At the r²SCAN level, Y<sub>6</sub>As<sub>2</sub>SbBi<sub>3</sub> [C2/m] (uniaxially strained by -4.5% along [100]) shows a lattice parameter a of 18.08 Å, a cell parameter along the b axis of 4.361 Å, a unit-cell parameter c of 8.698 Å, a density of 7.068 g/cm^3, an average nearest-neighbor distance of 2.923 Å and a smallest first-neighbour distance of arsenic of 2.845 Å.
According to TASK, Pb<sub>2</sub>SnZnTe<sub>4</sub> [Pm] has an electron effective mass of 0.36 m₀.
At the GGA-PBEsol level, Co<sub>3</sub>Pt<sub>2</sub> [P-3m1] ((0001) biaxial strain, ε = +1.5%) (remark: doubtful) shows a DOS within ~0.2 eV of E<sub>F</sub> of 1.042 states/eV per atom, a maximum local spin moment of 1.877 μB and an E<sub>strained</sub> − E<sub>unstrained</sub> of 8.980 meV/atom.
According to HSE, Mg<sub>4</sub>Co [Ibam] has a DOS within ~0.2 eV of E<sub>F</sub> of 0.340 states/eV per atom, a DOS spin polarization near E<sub>F</sub> of -14.66 % and a maximum local spin moment of 1.653 μB.
According to r²SCAN, Co2RuNiCu3 [Fmm2] (I4mm order with 40% unlike pairs) (remark: doubtful) has an atomic volume of 11.6 Å³ per atom.
At the HSE level, Ba<sub>3</sub>Pb<sub>5</sub>O<sub>8</sub> [I4mm] shows an electron effective mass of 0.82 m₀.
According to vdW-DF-C09, HfAlGe [Cmcm] (remark: doubtful: it includes the strain energy of another functional's geometry) has an E<sub>f</sub> of -0.48 eV/atom.
At the LDA level, TlRbSn<sub>2</sub>O<sub>3</sub> [R-3m] (remark: doubtful: it includes the strain energy of another functional's geometry) shows an E<sub>f</sub> of -1.33 eV/atom.
At the GGA-PBEsol level, Hf<sub>5</sub>Fe<sub>4</sub>Ge [P4/mmm] shows a frequency of the lowest Γ-point optical mode (negative values denote imaginary frequencies) of 18.49 cm⁻¹.
According to PET-OMAD-S (machine-learned potential), MgZn6S7 [R3m] has an E<sub>f</sub> of -0.91 eV/atom.
At the LDA level, B2S2O9 [C2] (at 6 GPa) shows a computed E<sub>gap</sub> of 7.40 eV.
According to DD-RSH-CAM, 2H-YCuO<sub>2</sub> (+2.4% (10-10) biaxial strain, out-of-plane dimension fixed) has a computed E<sub>g</sub>^dir of 5.111 eV.
According to r²SCAN, Ni2CuSn [Amm2] (on the lattice of Ni2AgSn) has a reflectance R at λ = 589 nm of 48.95 %, a refractive index at a wavelength of 589 nm of 2.469, a 589 nm extinction coefficient of 2.704, a refractive index at a wavelength of 193 nm of 1.378 and a 193 nm extinction coefficient of 2.205.
According to LDA+U, VF<sub>3</sub> [Pm-3m] has a DOS within ~0.2 eV of E<sub>F</sub> of 0.724 states/eV per atom, a mean Fermi speed of 1.972 10⁵ m/s, a DOS spin polarization near E<sub>F</sub> of 100 % and a maximum local spin moment of 1.893 μB.
According to GGA-PBEsol, ordered Na<sub>0.5</sub>Li<sub>0.5</sub>BC [P-6m2] (uniaxially strained by +2% along [0001]) has an electron effective mass of 1.07 m₀.
At the SevenNet-l3i5 (machine-learned potential) level, TaW<sub>3</sub>Co<sub>8</sub> [P-4m2] shows an atomic volume of 12.3 Å³ per atom.
According to r²SCAN, a 2D form of ordered BiOCl<sub>0.5</sub>Br<sub>0.5</sub> (biaxial strain ε<sub>∥</sub> = -1%) has an average nearest-neighbor distance of 2.581 Å, a thickness excluding van der Waals radii of 5.587 Å, a smallest first-neighbour distance of bismuth of 2.311 Å and a longest Bi–neighbour distance in the first coordination sphere of 2.312 Å.
At the LDA level, CsYMnCl6 [P-31m] shows a maximum local spin moment of 4.297 μB.
According to PBEsol+DMFT, TiMnPd<sub>6</sub> [P4/mmm] has a max. long-lived d moment (PM state) of 4.144 μB and a largest equal-time local magnetic moment of any d shell of 4.218 μB.
According to r²SCAN, ordered Cd<sub>0.75</sub>Hg<sub>0.25</sub>S [Pm-3m] has a DOS within ~0.2 eV of E<sub>F</sub> of 0.111 states/eV per atom.
According to GGA-PBEsol, ordered In<sub>0.8</sub>Al<sub>0.2</sub>P<sub>0.8</sub>Sb<sub>0.2</sub> [Imm2] (cell parameters taken from In<sub>4</sub>AlAs<sub>4</sub>Sb) has an arithmetic mean of the Voigt and Reuss shear moduli of 28.68 GPa, an E<sub>Hill</sub> of 69.96 GPa, a Poisson's ratio ν<sub>H</sub> in the Hill approximation of 0.219, a longitudinal wave velocity of the polycrystalline aggregate of 4.306 km/s, a transverse elastic wave velocity in the polycrystal of 2.582 km/s and a Debye temperature from elastic wave velocities of 279.2 K.
According to r²SCAN, MgPbMo2O8 [I-4] has an electron effective mass of 1.50 m₀.
According to HSE12s, PtCu<sub>15</sub> [P-6m2] has a computed E<sub>gap</sub> of 0.00 eV.
According to HSE, PbGe<sub>3</sub>C<sub>2</sub> [P3m1] (remark: doubtful: it includes the strain energy of another functional's geometry) has an E<sub>f</sub> of 0.86 eV/atom.
At the r²SCAN level, L10 NbIr ((100) biaxial strain, ε = -2.4%) shows a unit-cell parameter c of 3.782 Å, a density of 15.33 g/cm^3, an average nearest-neighbor distance of 2.768 Å, a smallest first-neighbour distance of niobium of 2.768 Å, a longest Nb–neighbour distance in the first coordination sphere of 2.925 Å and an out-of-plane strain ε<sub>⊥</sub> for the (100) orientation of 2.251 %. As measured, unstrained NbIr (L1_0, P4/mmm) has a density of 15.2 g/cm³. As measured, unstrained NbIr (P4/mmm) has a = 2.848, c = 3.859 Å (diffraction).
At the MN15 level, HgZn<sub>2</sub>Te<sub>3</sub> [Imm2] shows a computed E<sub>gap</sub> of 2.24 eV.
At the r²SCAN level, Lu4FeZn3 [P4/mmm] shows a DOS within ~0.2 eV of E<sub>F</sub> of 0.627 states/eV per atom.
At the rVV10 level, W<sub>5</sub>TiN<sub>6</sub> [P3m1] (remark: doubtful: it includes the strain energy of another functional's geometry) shows an E<sub>f</sub> of -0.32 eV/atom.
According to PET-OMat-S (machine-learned potential), W<sub>2</sub>MoSi<sub>2</sub> [P4/mbm] (remark: without LO-TO splitting) has a highest Γ-point phonon frequency of 466 cm⁻¹.
At the HSE level, ScPt<sub>2</sub>Zn [Fm-3m] shows an E<sub>f</sub> of -1.07 eV/atom.
At the GGA-PBEsol level, MnNiGa<sub>2</sub> [P4/mmm] shows an E<sub>f</sub> of -0.29 eV/atom.
At the PET-OMAD-S (machine-learned potential) level, ScAgZn<sub>4</sub> [P6<sub>3</sub>mc] shows a C44 of 26.92 GPa, a Poisson's ratio ν<sub>H</sub> in the Hill approximation of 0.354, a longitudinal wave velocity of the polycrystalline aggregate of 4.227 km/s, a transverse elastic wave velocity in the polycrystal of 2.008 km/s and a Debye temperature from elastic wave velocities of 270.2 K.